DFT results

At the PET-OMat-S (machine-learned potential) level, the molybdenum iridium silicide Mo2IrSi3 in P4/mmm, tetragonal (remark: without LO-TO splitting) shows a top optical phonon of 334 cm⁻¹.
According to MACE-MPA-0+D3(BJ) (machine-learned potential), Br1 Cs1 O6 Pd1 in P312, trigonal (at the lattice parameters of CsPdO6I) (remark: without LO-TO splitting) has a top optical phonon of 565 cm⁻¹.
According to HSEsol, dicalcium cuprate (Ca2CuO3) in Immm, orthorhombic (-3% [100] uniaxial strain) (remark: without LO-TO splitting) has a top optical phonon of 664 cm⁻¹. In the lab, unstrained Ca2CuO3 (Immm) shows a highest zone-centre phonon of 670 cm⁻¹ (powder, FTIR transmission).
At the PBEsol level, N1 O1 Ta1 in C2/m, monoclinic (-1.5% [001] uniaxial strain) (remark: without LO-TO splitting) shows a top optical phonon of 951 cm⁻¹. Experiment gives unstrained N1 O1 Ta1 (P21/c) a highest zone-centre phonon of 835 cm⁻¹ (powder, Raman at ambient conditions).
According to PET-MAD-S 1.6 (machine-learned potential), Be2 Hg1 S1 Se2 in Cmc21, orthorhombic (remark: without LO-TO splitting) has a top optical phonon of 543 cm⁻¹.
According to PBEsol, Sr2Ca2Mg2P2BiSb in Cm (remark: without LO-TO splitting) has a top optical phonon of 308 cm⁻¹.
At the PBEsol level, W2TaNbC4 in Pmmm (remark: without LO-TO splitting) shows a top optical phonon of 698 cm⁻¹.
According to PET-OMat-S (machine-learned potential), Rb2TlI3 in Immm (+1.5% biaxial strain in the (001) plane) (remark: without LO-TO splitting) has a top optical phonon of 68 cm⁻¹.
According to PET-OMat-S (machine-learned potential), the rubidium yttrium thallium telluride RbY2TlTe4 in P-6m2, hexagonal (remark: without LO-TO splitting) has a top optical phonon of 183 cm⁻¹.
According to HSE06+D3(BJ), Ga1 H1 Se1 in P1, triclinic (remark: doubtful: the differences between the cells may be largely numerical noise or rounding; without LO-TO splitting) has a top optical phonon of 4296 cm⁻¹.
At the PBEsol level, Sr2ScO3Cl in P4/nmm (-3% uniaxial strain along [110]) (remark: without LO-TO splitting) shows a top optical phonon of 643 cm⁻¹.
At the PBEsol level, the Mo-Ru-Ag-Al compound Mo2Ru4AgAl in R-3m, rhombohedral (-2.4% [0001] uniaxial strain) (remark: without LO-TO splitting) shows a top optical phonon of 391 cm⁻¹.
At the r2SCAN level, the palladium telluride PdTe5 in P2/m, monoclinic (remark: without LO-TO splitting) shows a top optical phonon of 176 cm⁻¹.
At the PBEsol level, Ag5Al in P4/mmm (+0.75% uniaxial strain along [100]) (remark: without LO-TO splitting) shows a top optical phonon of 250 cm⁻¹.
At the WC level, the lithium silver gallium sulfide LiAgGa2S4 in I-42m, tetragonal (+2.4% equibiaxial strain in (001)) (remark: without LO-TO splitting) shows a top optical phonon of 403 cm⁻¹.
According to MACE-MPA-0 (machine-learned potential), Sc4In3GaO12 in P-1 (remark: without LO-TO splitting) has a top optical phonon of 627 cm⁻¹.
At the PET-OMat-S (machine-learned potential) level, Br1 Cl1 H2 K4 in P2/m, monoclinic (-1.5% equibiaxial strain in (001)) (remark: without LO-TO splitting) shows a top optical phonon of 596 cm⁻¹.
According to r2SCAN+D4, Al1 B1 O4 Zn1 in I-4, tetragonal ((001) biaxial strain, ε_∥ = +1.6%, ε_⊥ = 0) (remark: without LO-TO splitting) has a top optical phonon of 917 cm⁻¹.
According to PBEsol, the zinc indium aluminum sulfide ZnInAlS4 in I-4, tetragonal (remark: without LO-TO splitting) has a top optical phonon of 441 cm⁻¹.
According to rVV10, the copper tin chloride Cu2SnCl6 in R3, rhombohedral (-3% equibiaxial strain in (0001)) (remark: without LO-TO splitting) has a top optical phonon of 289 cm⁻¹.
According to r2SCAN, Ca3Cu2Zn2P4 in P-3m1 (-4.5% uniaxial strain along [0001], other dimensions held) (remark: without LO-TO splitting) has a top optical phonon of 340 cm⁻¹.
At the MACE-MPA-0 (machine-learned potential) level, L12 Pt3Sn (+0.5% equibiaxial strain in (111)) (remark: without LO-TO splitting) shows a top optical phonon of 159 cm⁻¹.
At the r2SCAN level, Cd1 S4 Te2 Zn5 in Cm, monoclinic (remark: without LO-TO splitting) shows a top optical phonon of 314 cm⁻¹.
At the PET-OMat-S (machine-learned potential) level, the manganese gallium carbide Mn2GaC in C2/m, monoclinic (remark: without LO-TO splitting) shows a top optical phonon of 636 cm⁻¹.
At the PET-OMat-S (machine-learned potential) level, the Ta-Ru compound Ta5Ru in Cmmm, orthorhombic (remark: without LO-TO splitting) shows a top optical phonon of 190 cm⁻¹.
At the PBEsol level, Ti5Al2 in C2/m (at 3 GPa) (remark: without LO-TO splitting) shows a top optical phonon of 337 cm⁻¹.
According to HSE06, the scandium sulfide Sc2S in I4/mmm, tetragonal (remark: without LO-TO splitting) has a top optical phonon of 315 cm⁻¹.
At the N12 level, rock-salt strontia (applied [001]–[110] shear of +2.4%) (remark: without LO-TO splitting) shows a top optical phonon of 201 cm⁻¹. As measured, unstrained SrO (Fm-3m) has a highest zone-centre phonon of 224 cm⁻¹.
At the PBEsol level, silicon dioxide (SiO2) in P21, monoclinic (under 16 GPa) (remark: without LO-TO splitting) shows a top optical phonon of 1285 cm⁻¹. In the lab, SiO2 (P42/mnm) at ambient pressure shows a highest zone-centre phonon of 966.2 cm⁻¹ (Raman).
At the GAM level, the chromium nitride Cr3N in P6322, hexagonal (-4.5% equibiaxial strain in (0001)) (remark: without LO-TO splitting) shows a top optical phonon of 716 cm⁻¹.
At the PBEsol level, the magnesium gallium bismuth oxide Mg2GaBiO6 in R3, rhombohedral (-1.5% equibiaxial strain in (10-10)) (remark: without LO-TO splitting) shows a top optical phonon of 631 cm⁻¹.
According to r2SCAN, the yttrium niobium selenide YNbSe4 in C2/c, monoclinic (-1% equibiaxial strain in (010)) (remark: without LO-TO splitting) has a top optical phonon of 284 cm⁻¹.